First-principles data

According to r2SCAN's bands with HSE06's correction to the gap (with spin-orbit coupling), ordered Mg0.25Hg0.75As4 (P-1, no. 2) (temperature: 600, carriers: electrons, doping: 19) has a calculated electronic band gap Eg with SOC included of 0.79 eV.
At the DFT-HSE06 level, SrGe5P6Se18 (Pc, no. 7) shows a calculated electronic band gap Eg with SOC included of 2.31 eV.
At the DFT-HSE06 level, ReTa5Cs6OCl2F32 (P1, no. 1) shows a calculated electronic band gap Eg with SOC included of 2.92 eV.
At the r2SCAN+U level, SnTi3Cu4Na8O16 (P-1, no. 2) shows a calculated electronic band gap Eg with SOC included of 1.72 eV.
According to derived from HSE06 and from r2SCAN's bands fitted to HSE06's (with spin-orbit coupling), GaSbO4 (I4_1md, no. 109) (temperature: 300, bands: hse06, carriers: electrons, doping: 19) has a calculated electronic band gap Eg with SOC included of 2.84 eV.
At the r2SCANh level, ordered In0.4Al0.6As (I-4m2, no. 119) shows a calculated electronic band gap Eg with SOC included of 1.79 eV and a ΔE vs. competing phases of 14 meV per atom.
According to r2SCANh, Mg2Ga2C5N10 (P-1, no. 2) has a calculated electronic band gap Eg with SOC included of 3.99 eV and a ΔE vs. competing phases of 147 meV per atom.
At the PBE0 level, Ca4HfTi3Si4O20 (P-1) shows a calculated electronic band gap Eg with SOC included of 5.53 eV, a mass per unit volume of 4.03 g/cm³ and a ΔE vs. competing phases of 6 meV per atom.
According to DFT-HSE06, L-SbOF (Pnma) has a calculated electronic band gap Eg with SOC included of 4.23 eV.
According to DFT-HSE06, Au5Gd3O12 (C2/c, no. 15) has a calculated electronic band gap Eg with SOC included of 2.43 eV.
At the derived from HSE06 and from r2SCAN's bands fitted to HSE06's (with spin-orbit coupling) level, HgBaGeSe4 (Ama2, no. 40) shows a calculated electronic band gap Eg with SOC included of 2.09 eV. In the lab, it shows a band gap of 2.49 eV (powder).